Computed values

- lutetium pyrosilicate (Lu2Si2O7) (space group P2_1/c): SevenNet-l3i5 (machine-learned potential) volume 12.6 Å³ per atom [experimental value: Lu2Si2O7 (C2/m): volume = 12.51 Å³/atom (293 K, diffraction)]
- Ti2VAu (space group P4/mmm), platinum substitutional on gold, 1 in 8: PBEsol substitution energy -1.01 eV
- GaAl4As2Sb3 (space group Cm): HSE06 computed band gap 0.90 eV
- Al2SbBi (space group I-42d), (110) surface, 4.4 Å film: sX-LDA (remark: doubtful: it includes the strain energy of another functional's geometry) surface energy 0.53 J/m²
- MgCuP(11-20) surface (space group P6_3mc), 11.8 Å film: HSE06 (remark: doubtful: the cells may differ in a second way, such as a distortion that only some of them made, so their differences needn't come from the stated change) computed band gap 1.34 eV
- GaSiO3 (space group P-31m): MACE-MPA-0+D3(BJ) (machine-learned potential) formation energy -2.47 eV per atom
- InGaPSb(100) surface (space group Pmm2), 18.9 Å film: r²SCAN ionization potential 4.63 eV
- PoHgSe2 (space group C2/m), atomically thin sheet, 2 layers: r2SCAN+D3(BJ) cleavage energy 0.51 J/m²